{"compound": "Zr3GeO8", "space_group": "Amm2", "method": "PBEsol", "calculated band gap [eV]": 2.64}
{"compound": "LaPtBi", "space_group": "F-43m", "system": "on the lattice of DyPtBi", "method": "MACE-MPA-0 (machine-learned potential)", "bulk modulus [GPa]": 136}
{"compound": "Sr4As2O", "space_group": "I4/mmm", "system": "+1.5% uniaxial strain along [110]", "method": "PBEsol", "energy relative to the unstrained cell [meV/atom]": 1.463, "uniaxial stress, positive in tension [GPa]": 1.183}
{"compound": "tetragonal AlYN2", "space_group": "P4/mmm", "method": "GW (G₀W₀@PBE)", "calculated band gap [eV]": 1.22}
{"compound": "CaNiSi2O6", "space_group": "C2/c", "system": "+2% uniaxial strain along [001]", "method": "r²SCAN", "calculated band gap [eV]": 3.14}
{"compound": "Li2MgSb", "space_group": "P63/mmc", "method": "PBE", "formation energy [eV per atom]": -0.35}
{"compound": "trigonal PbSi5C6", "space_group": "P3m1", "method": "GFN1-xTB (tight binding)", "volume [Å³ per atom]": 12.2}
{"compound": "olivine LFP", "method": "revPBE", "remark": "not the ground state", "net magnetic moment [μB per atom]": 0.57, "experiment": "saturation moment per atom 0.6286 μB (orthorhombic olivine, single crystal, in a saturating field, 5 K, pulsed-field magnetization)"}
{"compound": "B2 AuMg", "space_group": "Pm-3m", "system": "-3% biaxial strain in the (111) plane", "method": "PBE", "density of states within about 0.2 eV of the Fermi level [states/eV per atom]": 0.284, "mean Fermi velocity [10⁵ m/s]": 13.38, "energy relative to the unstrained cell [meV/atom]": 17.93, "mean in-plane stress, positive in tension [GPa]": -5.537}
{"compound": "SbScSe2Te", "space_group": "R3m", "system": "on the lattice of SbGaSe2Te", "method": "PBE+D3(BJ)", "mean distance to the nearest neighbour [Å]": 2.780, "mean distance from the Sc site to its 6 nearest neighbours [Å]": 2.804}
{"compound": "LiNO3", "space_group": "R-3c", "system": "-0.5% uniaxial strain along [11-20]", "method": "PBEsol", "static dielectric constant": 6.9}
{"compound": "brookite titania", "space_group": "Pbca", "system": "+1.5% biaxial strain in the (100) plane", "method": "HSE06", "calculated smallest direct gap [eV]": 3.931, "experiment": "unstrained TiO2 (brookite, Pbca): band gap 3.0 eV"}